Simulation summary

- Ti2PbSrO6 in I4mm, no. 107, -2.25% uniaxial strain parallel to [001]: MACE-MPA-0 (machine-learned potential) volume 12.6 Å³ per atom
- CuMgO2 in P-6m2, no. 187, biaxial ε_∥ = -1%, (0001) plane: PET-OMat-S (machine-learned potential) volume 11.0 Å³ per atom
- CsCl-type IrLu, biaxial ε_∥ = +1%, (001) plane: r²SCAN volume 18.9 Å³ per atom; vs experiment: unstrained IrLu (Pm-3m): volume = 18.50 Å³/atom (diffraction)
- orthorhombic tridymite (silicon(IV) oxide) in C222_1, no. 20: rigid-ion Morse (force field) volume 15.2 Å³ per atom; vs experiment: volume = 15.08 Å³/atom (diffraction)
- alpha-gallium(III) phosphate: GGA-PBE volume 13.5 Å³ per atom; vs experiment: volume = 12.60 Å³/atom (173 K, diffraction)
- GeC in P3m1: PBEsol+D3(BJ) volume 11.8 Å³ per atom
- Zn2Cd2Se3Te in Pm, no. 6: GGA-PBEsol volume 26.5 Å³ per atom
- RbCsI2 in P-3m1, no. 164: r²SCAN volume 54.8 Å³ per atom
- NaCuO2 (sodium cuprate(III)) in P4/mmm, no. 123: r²SCAN volume 11.1 Å³ per atom; vs experiment: NaCuO2 (C2/m): volume = 11.45 Å³/atom (diffraction)
- Mo3WN4 in P-6m2, no. 187: LDA volume 9.7 Å³ per atom
- Al4CuPtIr2 in Pm, no. 6: GGA-PBE volume 14.4 Å³ per atom
- Ag2CuSn in Pm: MACE-MPA-0 (machine-learned potential) volume 17.8 Å³ per atom
- Ge3C in P-4m2, no. 115: GFN1-xTB (tight binding) volume 18.3 Å³ per atom
- SnSi3O8 in Cmmm: rigid-ion Morse (force field) volume 9.2 Å³ per atom
- hexagonal WSi2 in P6422: GGA-PBEsol volume 13.4 Å³ per atom; vs experiment: WSi2 (I4/mmm): volume = 13.48 Å³/atom (diffraction)
- ZrSiGe2 in P3m1: PET-OMat-S (machine-learned potential) volume 21.1 Å³ per atom
- MgCu2-type SrAl2 in Fd-3m: GGA-PBE volume 23.7 Å³ per atom
- Zn8Se7Te in R3m, no. 160, -0.75% uniaxial strain parallel to [0001]: GGA-PBEsol volume 23.0 Å³ per atom
- NbTa2CN2 in Pm, no. 6: GGA-PBEsol volume 11.5 Å³ per atom
- TiSnPb2O6 in P4mm, no. 99, biaxial ε_∥ = -3%, (001) plane: GGA-PBE volume 14.8 Å³ per atom
- AlGa2P3 in I-4m2, no. 119: GGA-PBEsol volume 20.2 Å³ per atom
- CoNi2Cu2 in R-3m, -0.5% biaxial strain in the (0001) plane: EAM (force field) volume 11.2 Å³ per atom
- thiospinel cobalt(II,III) sulfide, -0.8% uniaxial strain parallel to [001]: GGA-PBE volume 14.3 Å³ per atom; vs experiment: unstrained Co3S4 (Fd-3m): volume = 14.84 Å³/atom (diffraction)
- Pt2Ni2GeSi3 in Pm, no. 6, +1.6% uniaxial strain parallel to [010]: GGA-PBE volume 14.3 Å³ per atom